First-principles data

Task: estimate the PBE result for La2RuAlO6 in R-3.
Answer: electronic density of states near the Fermi level (within about 0.2 eV) 0.471 states/eV per atom, spin polarization near E$_{F}$ -92.68 % and max. atomic spin moment m$_{s}$ 0.738 μ_B

Q: What does BLYP+D3(BJ) give for 15R-SiC (ε$_{biax}$ = +1% in the (0001) plane, all other strains zero)?
A: The direction-averaged hole mass m$_{h}$ (harmonic mean) is 0.634 m0.
Measurements on SiC (6H, P63mc) find a hole mass of 1 m_e (p-type, Hall measurements).

Task: estimate the LAK result for trigonal Hf$_{3}$Ta$_{3}$C$_{4}$ in P-3m1 (at 5 GPa).
Answer: electronic density of states near the Fermi level (within about 0.2 eV) 0.493 states/eV per atom

Task: estimate the PET-OMat-S (machine-learned potential) result for orthorhombic HfZrSi$_{2}$Se$_{8}$ in Pmm2 (at 7.5 GPa).
Answer: V/N 21.2 Å^3/atom

Task: estimate the HSE06 result for ilmenite NaSbO3 in R-3 (-1% biaxial strain in the (0001) plane).
Answer: calculated band gap E$_{g}$ 4.69 eV
When unstrained NaSbO3 (ilmenite, R-3) is measured, the band gap is 3.6 eV.

Task: estimate the r2SCAN result for tetragonal BaPbRu$_{2}$O$_{6}$ in P4/mmm (remark: doubtful).
Answer: electronic density of states near the Fermi level (within about 0.2 eV) 0.269 states/eV per atom and max. atomic spin moment m$_{s}$ 1.456 μ_B

Q: What does LDA give for cubic AuGa$_{3}$ in Fm-3m (remark: doubtful: it includes the strain energy of another functional's geometry)?
A: The total energy with respect to the Amm2 structure is 36.91 meV per atom.

Task: estimate the HSEsol result for Sr3O2S in P-3m1.
Answer: calculated band gap E$_{g}$ 3.19 eV

Q: What does PET-OMAD-S (machine-learned potential) give for a free-standing 2D crystal of WO$_{2}$ (remark: without LO-TO splitting)?
A: The maximum zone-center phonon frequency (no LO-TO splitting) is 702 cm-1.

Task: estimate the PET-OMat-S (machine-learned potential) result for orthorhombic CrVO$_{4}$ in Cmcm (under biaxial strain of +2.4% in the (010) plane) (remark: not the ground state).
Answer: ΔE vs. the undeformed cell 8.935 meV per atom and average in-plane stress (σ$_{xx}$ + σ$_{yy}$)/2 (tensile > 0) 5.011 GPa

Task: estimate the PBE result for AlTaO4 in Cmc21 (+1.5% uniaxial strain along [001]).
Answer: V/N 12.3 Å^3/atom
Measurements on unstrained AlTaO4 (C2/m) find a volume of 11.73 Å³/atom (diffraction).

Q: What does WC give for monoclinic CoIr$_{2}$NiSi$_{4}$ in Pm?
A: The electronic density of states near the Fermi level (within about 0.2 eV) is 0.304 states/eV per atom.

Q: What does MS2 give for tetragonal CoNiCu$_{2}$ in P4mm?
A: The net spin moment is 0.55 μ_B/atom.

Task: estimate the PBE+D3(BJ) result for rhombohedral Ca$_{2}$MgZn$_{3}$O$_{6}$ in R3 (ε$_{biax}$ = -3% in the (0001) plane, all other strains zero).
Answer: direction-averaged hole mass m$_{h}$ (harmonic mean) 1.934 m0

Q: What does LDA give for orthorhombic AlB$_{3}$N$_{4}$ in Imm2 (at 3 GPa)?
A: The electron effective mass is 0.51 m0.

Q: What does r2SCAN give for monoclinic NiAs$_{3}$O$_{9}$ in Cc?
A: The net spin moment is 0.08 μ_B/atom.

Q: What does RPBE give for Ba2AlTaO6 in P4/mmm (-1% biaxial strain in the (001) plane) (remark: doubtful)?
A: The electron effective mass is 0.42 m0.

Q: What does rev-vdW-DF2 give for merenskyite (PdTe$_{2}$) (fixed NiTe$_{2}$ cell)?
A: The mean nearest-neighbor separation is 2.675 Å and the mean bond length between the Pd site and its 6 nearest neighbours is 2.675 Å.

Q: What does r2SCAN give for monoclinic ZnCdW$_{2}$O$_{8}$ in P2 (remark: doubtful)?
A: The direction-averaged hole mass m$_{h}$ (harmonic mean) is 1.117 m0.

Q: What does r2SCAN give for monoclinic CuCo$_{2}$BiO$_{4}$ in C2/m (at 15 GPa)?
A: The V/N is 10.5 Å^3/atom.

Q: What does PBEsol give for stishovite (SiO2) in P42/mnm?
A: The total energy with respect to the P3221 structure is 59.09 meV per atom.

Q: What does HSE03 give for tetragonal ordered Sc$_{0.5}$In$_{0.5}$N in P4/mmm (under uniaxial strain of +1% in the [001] direction)?
A: The calculated minimum vertical band gap is 1.889 eV.

Q: What does PET-OMat-S (machine-learned potential) give for hexagonal CoPt$_{2}$Cu in P-6m2?
A: The enthalpy of formation is -0.09 eV/atom.

Task: estimate the r2SCAN result for tetragonal CdAs$_{2}$ in I4$_{1}$22 (under biaxial strain of +1% in the (001) plane).
Answer: unit-cell edge length a 8.134 Å, c-axis lattice parameter 4.677 Å, D$_{calc}$ 5.629 g/cc, mean nearest-neighbor separation 2.541 Å, minimum first-shell distance around As 2.445 Å and largest As–ligand distance in the first coordination shell 2.734 Å
Measurements on unstrained CdAs2 (I4122) find a = 7.95, c = 4.67 Å (powder, X-ray diffraction). Measurements on unstrained CdAs2 (tetragonal, I4122) find a density of 5.88 g/cm³.